Computed values

Calculations on Ba<sub>3</sub>In<sub>2</sub>O<sub>6</sub> [I4/mmm, #139] with PET-MAD-S 1.6 (machine-learned potential) yield a lowest optical phonon frequency at Γ (imaginary shown as negative) of 62.34 1/cm.
In the lab, SiO2 (P3121) shows a volume of 12.58 Å³/atom (diffraction). Calculations on silicon(IV) oxide (SiO<sub>2</sub>) [Pna2<sub>1</sub>, #33] with rigid-ion Morse (force field) (remark: doubtful) yield a V/N of 15.1 Å^3/atom.
With HSE12s+SOC, we obtain for RbTlO [R3m, #160] a lowest optical phonon frequency at Γ (imaginary shown as negative) of 56.00 1/cm.
With r2SCAN meta-GGA, we obtain for NbVB<sub>4</sub> [Pmmm, #47] (1 + 1 superlattice) an electron-phonon coupling strength λ of 0.813 and an electron mean free path λ (300 K) of 5.334 nm.
With DFT (PBEsol), we obtain for LiTaIrGa [F-43m, #216] an elastic constant C<sub>44</sub> of 138.9 GPa, a polycrystalline Poisson's ratio ν (Hill average) of 0.295, a longitudinal wave velocity of the polycrystalline aggregate of 4.911 km s⁻¹, a transverse sound velocity v<sub>t</sub> of the polycrystalline aggregate of 2.648 km s⁻¹ and an elastic Debye temperature θ<sub>D</sub> of 363.9 K.
With DFT (PBEsol), we obtain for Mo<sub>6</sub>Sn<sub>2</sub>O [P-3m1, #164] an incompressibility of 230 GPa.
Calculations on BaCaOSe [P6<sub>3</sub>mc, #186] with BEEF-vdW yield a formation energy from the elements of -2.39 eV per atom.
Calculations on MgCd<sub>4</sub>Se<sub>2</sub>Te<sub>3</sub> [R3m, #160] with HSE06 hybrid DFT yield a unit cell dimension a of 4.508 Å, a lattice constant c of 55.22 Å, a crystal density of 5.202 g/cm3, an average nearest-neighbor distance of 2.732 Å, a minimum first-shell coordination distance d<sub>min</sub> of Se of 2.659 Å and a longest center-to-vertex distance in the Se coordination polyhedron of 2.719 Å.
With r2SCAN meta-GGA, we obtain for Y<sub>2</sub>LuAlO [P4/mmm, #123] (at 15 GPa) a unit cell dimension a of 4.531 Å, a lattice constant c of 4.388 Å, a crystal density of 7.296 g/cm3 and an average nearest-neighbor distance of 2.414 Å.
Experimentally, KCO3 (P21/c) has a volume of 14.96 Å³/atom (diffraction). Calculations on potassium peroxodicarbonate (KCO<sub>3</sub>) [R-3c, #167] with SevenNet-l3i5 (machine-learned potential) yield a V/N of 19.1 Å^3/atom.
With DFT-LDA, we obtain for Nb<sub>4</sub>Mo<sub>3</sub>Pt [Pmmm, #47] (+4.5% biaxial strain in the (001) plane) a V/N of 16.8 Å^3/atom.
Calculations on HgRhNiIn [F-43m, #216] with DFT (PBEsol) yield a density of electronic states g(E) within roughly 0.2 eV on either side of the Fermi level of 0.627 states/eV per atom, a ⟨v<sub>F</sub>⟩ of 4.581 10⁵ m/s, an elastic constant C<sub>11</sub> of 148.3 GPa, an elastic constant C<sub>12</sub> of 165.9 GPa and an elastic constant C<sub>44</sub> of 73.64 GPa.